With GGA-PBEsol, we obtain for A15 Ta₃Au ((110) biaxial strain, ε = -1.5%) a mean atomic volume of 17.1 Å3/atom. Experimentally, unstrained Ta3Au (Pm-3n) has a volume of 17.78 Å³/atom (diffraction).
Calculations on cubic perovskite PbSnO3 (space group Pm-3m) with GW (G0W0 from LDA) yield a calculated min. direct gap of 3.513 eV. Measurements on PbSnO3 (Fd-3m) find a band gap of 2.8 eV (powder, UV-vis diffuse reflectance).
Calculations on rhombohedral CdCO₃ (space group #167) (fixed MgCO₃ cell) with PBE+D3 yield a calculated band gap of 3.66 eV.
With MACE-MPA-0 (machine-learned potential), we obtain for rhombohedral Y₄AgHg₂Cd (space group #166) a mean atomic volume of 25.6 Å3/atom.
Calculations on hexagonal ZnIn₂S₄ (space group #186) (-1% uniaxial deformation along [1-100]) with PBE+D3(BJ) yield a strain energy E_s of 0.555 meV atom⁻¹ and an axial stress under uniaxial loading (tensile positive) of -0.781 GPa.
With GGA-PBEsol, we obtain for stannite CuZn₂GaS₄ (+1% uniaxial deformation along [001]) an orientationally averaged effective hole mass (harmonic average) of 0.407 mₑ.
With GGA-PBEsol, we obtain for cubic Cs3AlF6 (space group Fm-3m) (+2% uniaxial strain along [111]) a calculated min. direct gap of 6.475 eV.
With GGA-PBEsol, we obtain for MnP-type FeP (space group Pnma) (-2% biaxial strain in the (001) plane) (remark: not the ground state) a density of states within about 0.2 eV of the Fermi energy of 0.410 states/eV per atom, a spin polarization near the Fermi level of -26.56 %, a highest spin moment of any atom of 0.328 Bohr magnetons, a strain energy E_s of 12.02 meV atom⁻¹ and a mean biaxial stress (tension positive) of -9.148 GPa. In experiments on unstrained FeP (MnP-type orthorhombic, helimagnetic, Pnma), the ordered moment is 0.37 μB (for Fe, neutron diffraction).